{"compound": "GeH3BrClF", "space_group": "Pnma, no. 62", "method": "LDA", "hole mass (harmonic mean over directions) [m_e]": 2.882}
{"compound": "Mn2PtPdNi2", "space_group": "P4/mmm, no. 123", "system": "external pressure of 6 GPa", "method": "r2SCAN", "magnetic moment [μB/atom]": 1.7}
{"compound": "Sc2FeCo3", "space_group": "R-3m", "method": "r2SCAN", "remark": "doubtful", "volume [Å³/atom]": 14}
{"compound": "La2FeIr4Sn3", "space_group": "P-4m2, no. 115", "system": "in the La2FeIr4Ge3 lattice", "method": "r2SCAN", "elastic constant C13 [GPa]": 227.4, "elastic constant C33 [GPa]": 336.7, "elastic constant C44 [GPa]": 47.15, "largest spin moment on one atom [μB]": 2.953, "Poisson's ratio (Hill average)": 0.407, "longitudinal speed of sound in a polycrystal [km/s]": 4.850}
{"compound": "SiO2", "space_group": "P6_222, no. 180", "system": "+1.6% axial strain in the [0001] direction", "method": "optB88-vdW", "volume [Å³/atom]": 14, "measured": "unstrained SiO2 (P6222): volume = 13.23 Å³/atom (diffraction)"}
{"compound": "MgCu2TiTe4", "space_group": "I-4", "method": "LDA", "remark": "doubtful", "electron effective mass [m_e]": 0.72}
{"compound": "Ca3MgMo4O16", "space_group": "C2, no. 5", "method": "PBEsol", "remark": "doubtful", "electron effective mass [m_e]": 8.13}
{"compound": "ordered Rb0.5K0.5P3", "space_group": "I422, no. 97", "method": "r2SCAN", "volume [Å³/atom]": 33}
{"compound": "Ti2TaAl3", "space_group": "Cmmm, no. 65", "method": "PET-MAD-S 1.6 (machine-learned potential)", "formation energy [eV/atom]": -0.4}
{"compound": "SrZnBiH", "space_group": "P3m1, no. 156", "method": "PET-OMat-S (machine-learned potential)", "lowest optical phonon at the zone centre (negative if imaginary) [cm⁻¹]": 89.00}
{"compound": "Ga5N3As2", "space_group": "R3m, no. 160", "method": "r2SCAN", "formation energy [eV/atom]": -0.2}
{"compound": "Nb2Mo2CN2", "space_group": "Imm2, no. 44", "method": "HSE06", "volume [Å³/atom]": 11}
{"compound": "Nb7Mo", "space_group": "P4/mmm, no. 123", "method": "PBEsol", "remark": "without LO-TO splitting", "highest zone-center phonon [cm-1]": 231}
{"compound": "NbCoNi", "space_group": "Cmcm, no. 63", "method": "MACE-MPA-0 (machine-learned potential)", "bulk modulus [GPa]": 224}
{"compound": "ZrP2O6H2", "space_group": "P-3m1, no. 164", "system": "ε_biax = +1.6% in the (0001) plane, all other strains zero", "method": "rev-vdW-DF2", "remark": "doubtful", "hole mass (harmonic mean over directions) [m_e]": 1.981}
{"compound": "Bi2TeO6", "space_group": "Aea2, no. 41", "method": "PBEsol", "volume [Å³/atom]": 14}
{"compound": "Cs6TeSO8F2", "space_group": "F-43m, no. 216", "system": "(111)-plane biaxial strain: +1.5%", "method": "r2SCAN", "volume [Å³/atom]": 25}
{"compound": "Fe3CoMn2", "space_group": "C2/m, no. 12", "method": "SevenNet-0 (machine-learned potential)", "bulk modulus [GPa]": 192}
{"compound": "HfTeHI", "space_group": "R3m, no. 160", "system": "shear strain of +4.5% between the [1-100] and [0001] directions", "method": "HSE06+D3", "mean distance to the nearest neighbour [Å]": 2.517, "shortest distance from Hf to its first shell of neighbours [Å]": 2.145, "longest distance from Hf to its first shell of neighbours [Å]": 2.148}
{"compound": "Y4PtAl3", "space_group": "Pmm2, no. 25", "system": "(010)-plane biaxial strain: -1.5%", "method": "r2SCAN", "density of states within about 0.2 eV of the Fermi level [states/eV per atom]": 0.719, "energy relative to the unstrained cell [meV/atom]": 3.851, "mean in-plane stress, positive in tension [GPa]": -1.767}
{"compound": "tetragonal YNbO4", "space_group": "I4_1/a, no. 88", "system": "external pressure of 3 GPa", "method": "r2SCAN", "calculated smallest direct gap [eV]": 4.513, "measured": "YNbO4 (monoclinic fergusonite, C2/c) at ambient pressure: band gap = 4.55 eV (powder, UV-vis diffuse reflectance)"}
{"compound": "Mg2HfAl", "space_group": "P4/mmm, no. 123", "method": "MACE-MPA-0 (machine-learned potential)", "lowest optical phonon at the zone centre (negative if imaginary) [cm⁻¹]": 156.4}
{"compound": "tetragonal CsO2", "space_group": "I4/mmm", "system": "+2.4% biaxial strain in the (001) plane", "method": "r2SCAN", "lowest optical phonon at the zone centre (negative if imaginary) [cm⁻¹]": 113.5}
{"compound": "ordered Ca4Mg2.5Zn0.5", "space_group": "Cmmm, no. 65", "system": "external pressure of 4 GPa", "method": "SG4", "density of states within about 0.4 eV of the Fermi level [states/eV per atom]": 0.786}
{"compound": "TlNO2", "space_group": "P3_121, no. 152", "system": "(0001)-plane biaxial strain: +1.2%", "method": "HSE06", "calculated band gap [eV]": 3.3}
{"compound": "Sr2ScAuO6", "space_group": "Fm-3m", "system": "at 3 GPa", "method": "PBEsol", "remark": "doubtful", "hole mass (harmonic mean over directions) [m_e]": 2.068}
{"compound": "CaPd2SiP", "space_group": "I4mm, no. 107", "method": "r2SCAN", "lattice constant a [Å]": 4.138, "lattice constant c [Å]": 9.908, "density [g/cm³]": 6.107, "mean distance to the nearest neighbour [Å]": 2.492, "shortest distance from Si to its first shell of neighbours [Å]": 2.234, "longest distance from Si to its first shell of neighbours [Å]": 2.442}
{"compound": "SrMg2P2O8", "space_group": "R3m, no. 160", "method": "r2SCAN-L", "calculated band gap [eV]": 4.1}
{"compound": "ZrTeSe4", "space_group": "C2/m, no. 12", "system": "(100)-plane biaxial strain: +1.5%", "method": "GW (G0W0 from r2SCAN)", "calculated smallest direct gap [eV]": 0.990}
{"compound": "NaP3O8", "space_group": "C2/m, no. 12", "system": "uniaxial ε_[001] = -3%, ε⊥ = 0", "method": "QSGW", "calculated band gap [eV]": 9.5}
{"compound": "B8 BeTe", "method": "r2SCAN", "volume [Å³/atom]": 19}
{"compound": "SnBi2ZrO6", "space_group": "R3, no. 146", "system": "shear strain of +3% between the [0001] and [1-100] directions", "method": "r2SCAN50", "calculated band gap [eV]": 5.1}